{"compound": "tetragonal Ru1 Si3 Th1", "space_group": "I4mm", "method": "DFT (r2SCAN)", "remark": "metallic, and in good metals electrons carry most of the heat", "electronic thermal conductivity κe at 300 K estimated using the Wiedemann-Franz law [W m-1 K-1]": 26, "Pugh's ratio B/G": 1.93, "longitudinal sound velocity vL [km/s]": 5.43, "shear-wave speed cs [km/s]": 3.01, "average elastic wave velocity vm [km/s]": 3.35, "T_Debye [K]": 383, "minimum phonon thermal conductivity [W m-1 K-1]": 0.94}
{"compound": "hexagonal C2 Hf4 In1 Sn1", "space_group": "P-6m2", "method": "DFT (r2SCAN)", "remark": "metallic, and in good metals electrons carry most of the heat", "electronic thermal conductivity κe at 300 K estimated using the Wiedemann-Franz law [W m-1 K-1]": 39, "Pugh's ratio B/G": 1.44, "longitudinal sound velocity vL [km/s]": 4.89, "shear-wave speed cs [km/s]": 2.94, "average elastic wave velocity vm [km/s]": 3.25, "T_Debye [K]": 373, "minimum phonon thermal conductivity [W m-1 K-1]": 0.89}
{"compound": "orthorhombic B1 Ru1", "space_group": "Immm", "method": "DFT (r2SCAN)", "remark": "metallic, and in good metals electrons carry most of the heat", "electronic thermal conductivity κe at 300 K estimated using the Wiedemann-Franz law [W m-1 K-1]": 110, "Pugh's ratio B/G": 1.95, "longitudinal sound velocity vL [km/s]": 7.54, "shear-wave speed cs [km/s]": 4.16, "average elastic wave velocity vm [km/s]": 4.64, "T_Debye [K]": 636, "minimum phonon thermal conductivity [W m-1 K-1]": 1.9}
{"compound": "orthorhombic Al1 Mo1 W2", "space_group": "Ama2", "method": "DFT (r2SCAN)", "remark": "metallic, and in good metals electrons carry most of the heat", "electronic thermal conductivity κe at 300 K estimated using the Wiedemann-Franz law [W m-1 K-1]": 30, "Pugh's ratio B/G": 1.76, "longitudinal sound velocity vL [km/s]": 5.82, "shear-wave speed cs [km/s]": 3.31, "average elastic wave velocity vm [km/s]": 3.68, "T_Debye [K]": 441, "minimum phonon thermal conductivity [W m-1 K-1]": 1.1}
{"compound": "rhombohedral ordered LaTe0.5S0.5", "space_group": "R-3m", "method": "r2SCAN+rVV10", "remark": "metallic, and in good metals electrons carry most of the heat", "κe at 300 K (Wiedemann–Franz, PBEsol) [W m-1 K-1]": 20, "Pugh's ratio B/G": 1.99, "longitudinal sound velocity vL [km/s]": 4.37, "shear-wave speed cs [km/s]": 2.40, "average elastic wave velocity vm [km/s]": 2.68, "T_Debye [K]": 258, "minimum phonon thermal conductivity [W m-1 K-1]": 0.54}
{"compound": "cubic Ag1 In1 Li2", "space_group": "F-43m", "method": "DFT (r2SCAN)", "remark": "metallic, and in good metals electrons carry most of the heat", "electronic thermal conductivity κe at 300 K estimated using the Wiedemann-Franz law [W m-1 K-1]": 92, "Pugh's ratio B/G": 2.33, "longitudinal sound velocity vL [km/s]": 3.69, "shear-wave speed cs [km/s]": 1.93, "average elastic wave velocity vm [km/s]": 2.16, "T_Debye [K]": 247, "minimum phonon thermal conductivity [W m-1 K-1]": 0.62}
{"compound": "ScRh2Cu", "space_group": "P4/mmm", "method": "DFT (r2SCAN)", "remark": "metallic, and in good metals electrons carry most of the heat", "electronic thermal conductivity κe at 300 K estimated using the Wiedemann-Franz law [W m-1 K-1]": 28, "Pugh's ratio B/G": 2.72, "longitudinal sound velocity vL [km/s]": 5.36, "shear-wave speed cs [km/s]": 2.66, "average elastic wave velocity vm [km/s]": 2.99, "T_Debye [K]": 366, "minimum phonon thermal conductivity [W m-1 K-1]": 1.0}
{"compound": "orthorhombic La1 Ni4 Si1", "space_group": "Cmmm", "method": "DFT (r2SCAN)", "remark": "metallic, and in good metals electrons carry most of the heat", "electronic thermal conductivity κe at 300 K estimated using the Wiedemann-Franz law [W m-1 K-1]": 28, "Pugh's ratio B/G": 2.56, "longitudinal sound velocity vL [km/s]": 5.35, "shear-wave speed cs [km/s]": 2.71, "average elastic wave velocity vm [km/s]": 3.04, "T_Debye [K]": 374, "minimum phonon thermal conductivity [W m-1 K-1]": 1.0}
{"compound": "tetragonal As1 Cu2 P1 Si2 Zr2", "space_group": "P4mm", "method": "DFT (r2SCAN)", "remark": "metallic, and in good metals electrons carry most of the heat", "electronic thermal conductivity κe at 300 K estimated using the Wiedemann-Franz law [W m-1 K-1]": 43, "Pugh's ratio B/G": 1.56, "longitudinal sound velocity vL [km/s]": 6.43, "shear-wave speed cs [km/s]": 3.78, "average elastic wave velocity vm [km/s]": 4.19, "T_Debye [K]": 498, "minimum phonon thermal conductivity [W m-1 K-1]": 1.2}
{"compound": "orthorhombic Hf1 N2 Ti2", "space_group": "Immm", "method": "DFT (r2SCAN)", "remark": "metallic, and in good metals electrons carry most of the heat", "electronic thermal conductivity κe at 300 K estimated using the Wiedemann-Franz law [W m-1 K-1]": 33, "Pugh's ratio B/G": 1.50, "longitudinal sound velocity vL [km/s]": 7.02, "shear-wave speed cs [km/s]": 4.16, "average elastic wave velocity vm [km/s]": 4.61, "T_Debye [K]": 595, "minimum phonon thermal conductivity [W m-1 K-1]": 1.6}
{"compound": "tetragonal Mg1 Ru1 Sn4", "space_group": "I4/mcm", "method": "DFT (r2SCAN)", "remark": "metallic, and in good metals electrons carry most of the heat", "electronic thermal conductivity κe at 300 K estimated using the Wiedemann-Franz law [W m-1 K-1]": 22, "Pugh's ratio B/G": 1.49, "longitudinal sound velocity vL [km/s]": 4.57, "shear-wave speed cs [km/s]": 2.72, "average elastic wave velocity vm [km/s]": 3.01, "T_Debye [K]": 322, "minimum phonon thermal conductivity [W m-1 K-1]": 0.72}
{"compound": "YNiC2", "space_group": "Amm2", "method": "DFT (r2SCAN)", "remark": "metallic, and in good metals electrons carry most of the heat", "electronic thermal conductivity κe at 300 K estimated using the Wiedemann-Franz law [W m-1 K-1]": 12, "Pugh's ratio B/G": 1.59, "longitudinal sound velocity vL [km/s]": 7.20, "shear-wave speed cs [km/s]": 4.21, "average elastic wave velocity vm [km/s]": 4.67, "T_Debye [K]": 605, "minimum phonon thermal conductivity [W m-1 K-1]": 1.6, "measured": "YNiC2 (Cm): Debye temperature = 582 K (calorimetric, relaxation calorimetry)"}
{"compound": "trigonal Ba1 Ca1 Sn2 Zn2", "space_group": "P-3m1", "method": "DFT (r2SCAN)", "remark": "metallic, and in good metals electrons carry most of the heat", "κe at 300 K (Wiedemann–Franz, PBEsol) [W m-1 K-1]": 14, "Pugh's ratio B/G": 1.30, "longitudinal sound velocity vL [km/s]": 3.95, "shear-wave speed cs [km/s]": 2.43, "average elastic wave velocity vm [km/s]": 2.68, "T_Debye [K]": 263, "minimum phonon thermal conductivity [W m-1 K-1]": 0.53}
{"compound": "cubic Ba2 Nb1 O6 Zr1", "space_group": "Fm-3m", "method": "DFT (r2SCAN)", "remark": "metallic, and in good metals electrons carry most of the heat", "electronic thermal conductivity κe at 300 K estimated using the Wiedemann-Franz law [W m-1 K-1]": 43, "Pugh's ratio B/G": 1.81, "longitudinal sound velocity vL [km/s]": 6.84, "shear-wave speed cs [km/s]": 3.86, "average elastic wave velocity vm [km/s]": 4.29, "T_Debye [K]": 526, "minimum phonon thermal conductivity [W m-1 K-1]": 1.4}
{"compound": "trigonal C1 Hf1 Nb1 Sn1", "space_group": "P-3m1", "method": "DFT (r2SCAN)", "remark": "metallic, and in good metals electrons carry most of the heat", "electronic thermal conductivity κe at 300 K estimated using the Wiedemann-Franz law [W m-1 K-1]": 37, "Pugh's ratio B/G": 1.67, "longitudinal sound velocity vL [km/s]": 5.34, "shear-wave speed cs [km/s]": 3.08, "average elastic wave velocity vm [km/s]": 3.42, "T_Debye [K]": 399, "minimum phonon thermal conductivity [W m-1 K-1]": 0.98}
{"compound": "orthorhombic Hf1 Pd5", "space_group": "Cmmm", "method": "DFT (r2SCAN)", "remark": "metallic, and in good metals electrons carry most of the heat", "electronic thermal conductivity κe at 300 K estimated using the Wiedemann-Franz law [W m-1 K-1]": 110, "Pugh's ratio B/G": 2.51, "longitudinal sound velocity vL [km/s]": 4.73, "shear-wave speed cs [km/s]": 2.41, "average elastic wave velocity vm [km/s]": 2.70, "T_Debye [K]": 322, "minimum phonon thermal conductivity [W m-1 K-1]": 0.85}
{"compound": "Fe2AlB2 MAB phase", "method": "DFT (r2SCAN)", "remark": "metallic, and in good metals electrons carry most of the heat", "κe at 300 K (Wiedemann–Franz, PBEsol) [W m-1 K-1]": 23, "Pugh's ratio B/G": 1.48, "longitudinal sound velocity vL [km/s]": 8.65, "shear-wave speed cs [km/s]": 5.16, "average elastic wave velocity vm [km/s]": 5.71, "T_Debye [K]": 816, "minimum phonon thermal conductivity [W m-1 K-1]": 2.4}
{"compound": "tetragonal Au1 Ba1 In2 Si1", "space_group": "I4mm", "method": "DFT (r2SCAN)", "remark": "metallic, and in good metals electrons carry most of the heat", "electronic thermal conductivity κe at 300 K estimated using the Wiedemann-Franz law [W m-1 K-1]": 33, "Pugh's ratio B/G": 2.10, "longitudinal sound velocity vL [km/s]": 3.53, "shear-wave speed cs [km/s]": 1.91, "average elastic wave velocity vm [km/s]": 2.13, "T_Debye [K]": 216, "minimum phonon thermal conductivity [W m-1 K-1]": 0.48}
{"compound": "YMgCu2", "space_group": "P63/mmc", "method": "DFT (r2SCAN)", "remark": "metallic, and in good metals electrons carry most of the heat", "electronic thermal conductivity κe at 300 K estimated using the Wiedemann-Franz law [W m-1 K-1]": 29, "Pugh's ratio B/G": 2.67, "longitudinal sound velocity vL [km/s]": 4.60, "shear-wave speed cs [km/s]": 2.30, "average elastic wave velocity vm [km/s]": 2.58, "T_Debye [K]": 290, "minimum phonon thermal conductivity [W m-1 K-1]": 0.73}
{"compound": "trigonal Ge7 Zr10", "space_group": "P-31m", "method": "DFT (r2SCAN)", "remark": "metallic, and in good metals electrons carry most of the heat", "electronic thermal conductivity κe at 300 K estimated using the Wiedemann-Franz law [W m-1 K-1]": 11, "Pugh's ratio B/G": 1.68, "longitudinal sound velocity vL [km/s]": 5.73, "shear-wave speed cs [km/s]": 3.31, "average elastic wave velocity vm [km/s]": 3.67, "T_Debye [K]": 406, "minimum phonon thermal conductivity [W m-1 K-1]": 0.95}
{"compound": "tetragonal Si2 Ta1", "space_group": "I4/mmm", "method": "DFT (r2SCAN)", "remark": "metallic, and in good metals electrons carry most of the heat", "electronic thermal conductivity κe at 300 K estimated using the Wiedemann-Franz law [W m-1 K-1]": 75, "Pugh's ratio B/G": 1.25, "longitudinal sound velocity vL [km/s]": 6.63, "shear-wave speed cs [km/s]": 4.12, "average elastic wave velocity vm [km/s]": 4.54, "T_Debye [K]": 555, "minimum phonon thermal conductivity [W m-1 K-1]": 1.4, "measured": "Si2 Ta1 (P6222): Debye temperature = 465 K (calorimetric, low-temperature specific heat)"}
{"compound": "Ag", "method": "DFT (r2SCAN)", "remark": "metallic, and in good metals electrons carry most of the heat", "electronic thermal conductivity κe at 300 K estimated using the Wiedemann-Franz law [W m-1 K-1]": 410, "Pugh's ratio B/G": 3.52, "longitudinal sound velocity vL [km/s]": 3.70, "shear-wave speed cs [km/s]": 1.68, "average elastic wave velocity vm [km/s]": 1.89, "T_Debye [K]": 218, "minimum phonon thermal conductivity [W m-1 K-1]": 0.59, "measured": "longitudinal speed of sound = 3.646 km/s (298 K, quasi-isotropic), transverse speed of sound = 1.61 km/s (isotropic), mean speed of sound = 1.817 km/s (Debye average of CRC Handbook measured speeds), Debye temperature = 215 K (fcc)"}
{"compound": "tetragonal Ga4 Pt3 Sr1", "space_group": "P4/mmm", "method": "DFT (r2SCAN)", "remark": "metallic, and in good metals electrons carry most of the heat", "κe at 300 K (Wiedemann–Franz, PBEsol) [W m-1 K-1]": 38, "Pugh's ratio B/G": 4.58, "longitudinal sound velocity vL [km/s]": 3.70, "shear-wave speed cs [km/s]": 1.52, "average elastic wave velocity vm [km/s]": 1.72, "T_Debye [K]": 192, "minimum phonon thermal conductivity [W m-1 K-1]": 0.53}
{"compound": "trigonal Ga2 Mg1 Sr1 Zn2", "space_group": "P-3m1", "method": "DFT (r2SCAN)", "remark": "metallic, and in good metals electrons carry most of the heat", "electronic thermal conductivity κe at 300 K estimated using the Wiedemann-Franz law [W m-1 K-1]": 37, "Pugh's ratio B/G": 1.55, "longitudinal sound velocity vL [km/s]": 4.48, "shear-wave speed cs [km/s]": 2.64, "average elastic wave velocity vm [km/s]": 2.92, "T_Debye [K]": 317, "minimum phonon thermal conductivity [W m-1 K-1]": 0.72}